{"compound": "InTe", "space_group": "Pm-3m", "experiment": "InTe (Fm-3m): volume = 29.22 Å³/atom (diffraction)", "method": "r2SCAN", "average volume per atom [Å3/atom]": 29}
{"compound": "Co3NiSi4", "space_group": "R3", "method": "PBE", "cell parameter a [angstrom]": 6.277, "c [angstrom]": 7.727, "ρ_calc [g cm⁻³]": 6.572, "mean nearest-neighbour (NN) spacing [angstrom]": 2.325}
{"compound": "Ba2SrTi3O9", "space_group": "P4mm", "method": "PBEsol", "calculated band-gap energy [eV]": 1.8}
{"compound": "Cd2SnZnO4", "space_group": "Pm", "system": "-2.4% (001) biaxial strain", "method": "PBE+D3(BJ)", "strain energy per atom [meV atom⁻¹]": 5.711, "mean in-plane normal stress in the tension-positive convention [GPa]": -2.321}
{"compound": "Li3CuC2O6", "space_group": "C2/m", "system": "at 12 gigapascals", "method": "PBEsol", "electron band mass [mₑ]": 1.42}
{"compound": "Sc2Ga2SiO8", "space_group": "C2/m", "method": "SevenNet-0 (machine-learned potential)", "heat of formation [eV atom⁻¹]": -2.7}
{"compound": "tetragonal perovskite strontium zirconium oxide", "experiment": "SrZrO3 (orthorhombic perovskite, Pnma): formation enthalpy = -1768 kJ/mol (powder, 298.15 K, emf third-law analysis combined with binary oxide data)", "method": "r2SCAN", "heat of formation [eV atom⁻¹]": -3.6}
{"compound": "aluminium niobate", "space_group": "P-4m2", "method": "PBE", "cell parameter a [angstrom]": 3.403, "c [angstrom]": 5.219, "ρ_calc [g cm⁻³]": 5.052, "mean nearest-neighbour (NN) spacing [angstrom]": 1.909, "smallest first-neighbour distance of oxygen [angstrom]": 1.907, "maximum distance from O to its first-shell neighbors [angstrom]": 1.911}
{"compound": "RuIrSi4", "space_group": "R-3m", "method": "r²SCAN+rVV10", "N(E) within ~0.2 eV of EF [states/eV per atom]": 0.515}
{"compound": "WTiO4", "space_group": "Cmmm", "system": "+4.5% strain along [100], no Poisson relaxation", "method": "PBE", "mean nearest-neighbour (NN) spacing [angstrom]": 2.029, "smallest first-neighbour distance of tungsten [angstrom]": 2.032, "maximum distance from W to its first-shell neighbors [angstrom]": 2.033}
{"compound": "NaBaCrO3", "space_group": "Cmce", "method": "PBE+U", "average volume per atom [Å3/atom]": 18}
{"compound": "defect chalcopyrite zinc gallium sulfide", "system": "+0.5% [100] uniaxial strain", "method": "r2SCAN", "calculated band-gap energy [eV]": 2.9}
{"compound": "MgMnBi", "space_group": "F-43m", "method": "PBEsol", "net magnetization [μB per atom]": 1.2}
{"compound": "MgZn5Se3Te3", "space_group": "P3m1", "method": "PET-OMAD-S+D3(BJ) (machine-learned potential)", "heat of formation [eV atom⁻¹]": -0.5}
{"compound": "AsSbI6", "system": "sheet", "method": "PBEsol", "ionization energy [eV]": 6.0}
{"compound": "L12 Pt3In", "space_group": "Pm-3m", "method": "LDA", "remark": "doubtful", "N(E) within ~0.2 eV of EF [states/eV per atom]": 0.737}